First-principles data

A15 V$_3$Pd | DFT (r2SCAN) | K$_0$: 213 GPa
SrCa$_2$P$_2$ (#164) | DD-r2SCANH | calculated band gap E$_g$: 2.69 eV
ordered MgBe$_2$S$_{1.5}$Se$_{1.5}$ (#156) | DFT (r2SCAN) | crystal density: 3.121 g/cm^3 | average nearest-neighbor distance ⟨d$_{NN}$⟩: 2.190 Å | lattice parameter a: 3.721 Å | c lattice constant: 18.53 Å | average distance from the Mg site to its 4 nearest neighbors: 2.419 Å
Cd2GeSe4 (I-42m) | DFT (LDA) | ΔH$_f$: -0.40 eV/atom
CaYGaSi (#38) | DFT-PBEsol | ρ(300 K): 61.7 μΩ cm
LiMgBO$_3$ (#2) | r2SCAN+D3(BJ)-ATM | directional harmonic mean hole mass ⟨1/m$_h$*⟩⁻¹: 2.408 m0
Zr$_5$Sn$_3$O$_{16}$ (#1) | MACE-MPA-0 (machine-learned potential) | average volume per atom: 11.6 Å³ per atom
LaAsO$_4$ (#141) | DD-RSH-CAM | calculated lowest direct band-gap energy E$_{dir}$: 8.266 eV
ZrNi$_2$B$_2$ (#139) | DFT (r2SCAN) | average volume per atom: 10.3 Å³ per atom
ordered AlP$_{0.5}$As$_{0.25}$Sb$_{0.25}$ (#25) | DFT-PBEsol (remark: without LO-TO splitting) | maximum zone-center phonon frequency (no LO-TO splitting): 399 1/cm
ordered FrTlI$_{1.5}$Br$_{0.5}$ (#6), +2% uniaxial strain along [001], other dimensions held | DFT (r2SCAN) | calculated lowest direct band-gap energy E$_{dir}$: 3.431 eV
Ca$_3$ZnSn$_2$ (#123) | SevenNet-l3i5 (machine-learned potential) | average volume per atom: 27.4 Å³ per atom
Ti2TaMo3 (Cmmm), +2% uniaxial strain along [100] | hybrid DFT (HSE06) | calculated band gap E$_g$: 0.00 eV
Hf$_2$ZrGa$_3$Al$_6$ (#69), at 6 GPa | DFT (LDA) | mean density of states in a window of roughly ±0.4 eV centred on E$_F$: 0.308 states/eV per atom
AuPd$_2$In (#123) | vdW-DF | mean density of states in a window of roughly ±0.2 eV centred on E$_F$: 0.173 states/eV per atom | mean Fermi speed: 6.118 10⁵ m/s
V$_4$GaGe (#123) | DFT (LDA) | mean density of states in a window of roughly ±0.2 eV centred on E$_F$: 0.742 states/eV per atom
Nb$_2$Ru (#164), at 2 GPa | DFT (r2SCAN) | lattice parameter a: 4.514 Å | c lattice constant: 5.515 Å | crystal density: 9.790 g/cm^3 | average nearest-neighbor distance ⟨d$_{NN}$⟩: 2.741 Å | shortest Nb–neighbor distance in the first coordination shell: 2.733 Å | largest Nb–ligand distance in the first coordination shell: 2.782 Å
W$_2$IrCuAl$_2$ (#22) | DFT (LDA) | mean density of states in a window of roughly ±0.2 eV centred on E$_F$: 0.395 states/eV per atom
RuCu$_2$Al$_3$ (#123) | DFT-PBEsol | average volume per atom: 13.0 Å³ per atom
In3AsS3 (Cm) | AM05 | average volume per atom: 28.6 Å³ per atom
Mg$_7$In (#225) | SOGGA | ΔH$_f$: -0.03 eV/atom
L12 Pt$_3$Ag (#221), +1.6% biaxial strain in the (001) plane | hybrid DFT (HSE06) | softest optical mode frequency at q = 0 (negative if unstable): 113.0 1/cm
La$_2$Ni$_2$AlSi (#99) | DFT (r2SCAN) | average volume per atom: 21.0 Å³ per atom
YAu (P63/mmc) | hybrid DFT (HSE06) | average volume per atom: 26.2 Å³ per atom [experiment: YAu (Pm-3m): volume 22.54 Å³/atom (diffraction)]
PbTi$_2$SnO$_6$ (#38), +1.2% biaxial strain in the (001) plane | DFT (r2SCAN) (remark: doubtful: two programs disagree under PBEsol) | c lattice constant: 8.992 Å
MgTiCuZn (F-43m), at 10 GPa | hybrid DFT (HSE06) | softest optical mode frequency at q = 0 (negative if unstable): 151.2 1/cm
ZnBiI (Cmcm), +1.6% uniaxial strain along [001] | r2SCAN+D3(BJ)-ATM | strain energy: 1.094 meV atom⁻¹ | longitudinal stress in uniaxial tension (+) or compression (−): 0.597 GPa
wurtzite AlAs (#186) | PET-MAD-S 1.6 (machine-learned potential) | average volume per atom: 23.0 Å³ per atom [experiment: AlAs (F-43m): volume 22.67 Å³/atom (diffraction)]
Cs$_5$CuSb$_2$ (#166) | DFT-PBEsol | average volume per atom: 42.3 Å³ per atom
PdCuSc$_2$ (#225) | vdW-DF2 (remark: without LO-TO splitting) | maximum zone-center phonon frequency (no LO-TO splitting): 210 1/cm
ordered Cs$_{0.5}$Rb$_{0.5}$Br (#164), 2 + 2 superlattice | DFT-PBEsol | static dielectric constant ε$_0$: 5.5
Pd$_4$Ag$_3$Au (#166) | r2SCAN+rVV10 (remark: doubtful: it includes the strain energy of another functional's geometry) | ΔH$_f$: -0.09 eV/atom